Simulation summary

Q: What does CHGNet 0.3.0 (machine-learned potential) give for YWF₆ (Fm3̄m) (biaxially strained by +1% in the (001) plane)?
A: The V/N is 20 Å^3/atom.

Q: What does MACE-MPA-0 (machine-learned potential) give for MgAl₂Se₄ (I4̄2m)?
A: The V/N is 26 Å^3/atom.

Experiment gives Ba3SrTa2O9 (P63/m) at ambient pressure a volume of 16.35 Å³/atom (diffraction).
Task: estimate the optPBE-vdW result for 6H hexagonal perovskite Ba₃SrTa₂O₉ (at a pressure of 3 GPa).
Answer: V/N 16 Å^3/atom

Task: estimate the HSE06 result for LaScGeN2O2 (P3m1).
Answer: V/N 16 Å^3/atom

Task: estimate the PBEsol result for YLuC₃N₆ (Cm).
Answer: V/N 12 Å^3/atom

Task: estimate the HSE06 result for Sc2SbS (R-3m).
Answer: V/N 21 Å^3/atom

Task: estimate the PBEsol result for ordered Al₀.₅Ga₀.₅N (P3m1) (uniaxial strain ∥ [0001]: +2.4%).
Answer: V/N 11 Å^3/atom

Q: What does r2SCAN give for ordered Cd₀.₂Zn₀.₈S₀.₄Se₀.₆ (Imm2)?
A: The V/N is 23 Å^3/atom.

Task: estimate the PBEsol result for InB₃P₂Sb₂ (Cmm2).
Answer: V/N 18 Å^3/atom

Q: What does PET-OMat-S (machine-learned potential) give for In₄NP₃ (P3m1)?
A: The V/N is 24 Å^3/atom.

Q: What does PBEsol give for Co3Ga (Pm-3m) (-1% biaxial strain in the (001) plane)?
A: The V/N is 11 Å^3/atom.

Q: What does OFR2 give for W₆CoPtNi₄ (Amm2) (biaxially strained by -3% in the (100) plane)?
A: The V/N is 13 Å^3/atom.

As measured, InP (F-43m) has a volume of 25.41 Å³/atom (diffraction).
Task: estimate the Vashishta (force field) result for wurtzite InP.
Answer: V/N 26 Å^3/atom

Q: What does HSE06 give for InAl4N2As3 (I-4m2)?
A: The V/N is 18 Å^3/atom.

Q: What does PBEsol give for MgCdHg2Se4 (P-1) (+1.2% biaxial strain in the (010) plane)?
A: The V/N is 26 Å^3/atom.

In the lab, C9H3BCl4F2N2 (P-1) shows a volume of 13.74 Å³/atom (90 K, diffraction).
Q: What does HSE06+D3(BJ) give for C9H3BCl4F2N2 (P-1)?
A: The V/N is 14 Å^3/atom.

Task: estimate the PET-OMat-S+D3(BJ) (machine-learned potential) result for Al₆Se₅S (P3m1) (at a pressure of 1.5 GPa).
Answer: V/N 23 Å^3/atom

Task: estimate the r2SCAN result for Zr₂ScRh₃ (Immm).
Answer: V/N 18 Å^3/atom

Task: estimate the PBEsol result for TiZr₅C₆ (C2/m).
Answer: V/N 12 Å^3/atom

Task: estimate the PET-OMat-S (machine-learned potential) result for ordered ZnSe₀.₈Te₀.₂ (Immm).
Answer: V/N 20 Å^3/atom

Task: estimate the r2SCAN+D3(BJ) result for La2OIBr (C2/m).
Answer: V/N 32 Å^3/atom

Task: estimate the rMS-RPBEl result for SnTl2GeP4 (Fmm2).
Answer: V/N 26 Å^3/atom

Q: What does GFN1-xTB (tight binding) give for Si7C5Ge2 (R3m)?
A: The V/N is 15 Å^3/atom.

Q: What does r2SCAN+D3(BJ) give for NbMo₂S₃Se₃ (P3m1) (uniaxial strain ∥ [11̄00]: +1%)?
A: The V/N is 20 Å^3/atom.